DFT results

r2SCAN meta-GGA run on KTlSe (P4/nmm) finished: volume = 33.2 Å³/atom
r2SCAN meta-GGA run on Cs2SnF6 (P-3m1) finished: volume = 19.2 Å³/atom
r2SCAN meta-GGA run on RbSbO3 (I4_1md, tetragonal) finished: volume = 15.0 Å³/atom
r2SCAN+rVV10 run on potassium tribromide (KBr3) (Pbca, orthorhombic) finished: volume = 32.9 Å³/atom
r2SCAN meta-GGA run on K2Na6Ni3Ga4 (P-3m1) finished: volume = 30.4 Å³/atom
r2SCAN meta-GGA run on PbSnS2 (Pmc2_1, orthorhombic) finished: volume = 26.1 Å³/atom
r2SCAN meta-GGA run on trilithium niobate (Li3NbO4) (I-42m, tetragonal) finished: volume = 11.3 Å³/atom; vs experimental value: Li3NbO4 (C2/m): volume 9.39 Å³/atom (20 K, diffraction)
r2SCAN meta-GGA run on NaScTe2 (I4_1/amd, tetragonal) finished: volume = 28.4 Å³/atom
r2SCAN meta-GGA run on AlPBr4Cl4 (P-4m2) finished: volume = 31.7 Å³/atom
r2SCAN meta-GGA run on KSiBH6 (R3m, rhombohedral) finished: volume = 12.9 Å³/atom
DFT (PBEsol) run on Li2V8Au3H7 (Cmme, orthorhombic) finished: volume = 9.8 Å³/atom
r2SCAN+rVV10 run on K2CuBi (Amm2, orthorhombic) finished: volume = 33.1 Å³/atom
r2SCAN+rVV10 run on KB5C (Pnma, orthorhombic) finished: volume = 9.9 Å³/atom
r2SCAN meta-GGA run on Lu2Ni4SiP3 (P4mm, tetragonal) finished: volume = 13.6 Å³/atom
r2SCAN+D4 run on CdB7N7 (P-6, hexagonal) finished: volume = 16.8 Å³/atom
r2SCAN meta-GGA run on metavanadic acid (VO2(OH)) (Cc, monoclinic) finished: volume = 9.3 Å³/atom
r2SCAN+rVV10 run on NaP5 (P2_1/m, monoclinic) finished: volume = 21.5 Å³/atom
r2SCAN meta-GGA run on geikielite (MgTiO3) (R-3) finished: volume = 10.2 Å³/atom; vs experimental value: volume 10.25 Å³/atom (diffraction)
r2SCAN meta-GGA run on CsNaO (P2_1/c, monoclinic) finished: volume = 23.2 Å³/atom
r2SCAN meta-GGA run on Li2MgSiS4 (I-42m, tetragonal) finished: volume = 20.0 Å³/atom
r2SCAN+rVV10 run on Na2PtS2 (Immm, orthorhombic) finished: volume = 19.5 Å³/atom
r2SCAN meta-GGA run on ThAsTe (P4/nmm, tetragonal) finished: volume = 27.7 Å³/atom
r2SCAN+rVV10 run on Ag3SCl (R3m) finished: volume = 22.7 Å³/atom
r2SCAN+rVV10 run on Mg3AsP (R-3, rhombohedral) finished: volume = 21.5 Å³/atom
r2SCAN+rVV10 run on hexagonal tripotassium bismuthide (P6_3/mmc, hexagonal) finished: volume = 44.1 Å³/atom; vs experimental value: volume 45.17 Å³/atom (diffraction)
r2SCAN meta-GGA run on ZrWTc2 (Fm-3m, cubic) finished: volume = 16.1 Å³/atom
r2SCAN meta-GGA run on CaCoN (P4_2/mmc, tetragonal) finished: volume = 14.9 Å³/atom
r2SCAN+rVV10 run on cesium tin tribromide (CsSnBr3) (R-3c, rhombohedral) finished: volume = 38.1 Å³/atom
r2SCAN+rVV10 run on Ac2SnTe4Se3 (Amm2, orthorhombic) finished: volume = 31.0 Å³/atom
r2SCAN+rVV10 run on PbHgF6 (R-3, rhombohedral) finished: volume = 15.3 Å³/atom
r2SCAN meta-GGA run on Th2ScB6C3 (P6/mmm, hexagonal) finished: volume = 11.4 Å³/atom
r2SCAN+rVV10 run on Rb2AgVS4 (Fddd, orthorhombic) finished: volume = 27.4 Å³/atom; vs experimental value: volume 28.16 Å³/atom (diffraction)